At the r2SCAN+rVV10 level, MgGaAlTe4 (I-4, no. 82) shows a ∂Eg/∂p of -84.4 meV/GPa, a calculated band gap volume deformation potential of 2.69 eV, a calculated V(∂Eg^dir/∂V) of -2.18 eV and a bulk modulus under hydrostatic loading of 31.9 GPa. According to r2SCAN, Ba6Ge5N2 (Pmmn, no. 59) has a calculated E_gap of 0.00 eV. At the r2SCAN shifted to the HSE06 gap level, InV6Se8 (P-1) shows a static index of refraction (electronic only) of 3.57, an electronic contribution to the dielectric constant of 12.7, an optical constant n at 589 nm of 3.76, an optical birefringence (λ → ∞) of 0.313, an optical birefringence at 589 nm of 0.555 and a photon energy hν at the 1 per micron onset of direct absorption of 1.00 eV. According to r2SCAN, NaBi3O4Cl2 (Amm2, no. 38) has a calculated SOC-corrected minimum direct gap of 2.82 eV. Measurements on NaBi3O4Cl2 (alloy, I4/mmm) find a band gap of 3.04 eV (UV-vis diffuse reflectance). According to r2SCAN, Cs2LiCuF6 (P-3m1) has an electron eff. mass (ab plane) of 36 m_e. At the r2SCAN level, CsRb(BH4)2 (P-3m1, no. 164) shows a hull distance of 6 meV atom⁻¹, a cohesive energy Ec of 3.16 eV per atom and a theoretical density of 2.38 g/cm3. At the r2SCAN level, ThCr2Si2-type CeNi2As2 shows an average volume per atom of 16.7 Å^3/atom. At the r2SCAN level, CaMg2AsN (P4/mmm) shows an effective hole mass parallel to the ab plane of 0.26 m_e and a hole effective mass along c of 1.1 m_e.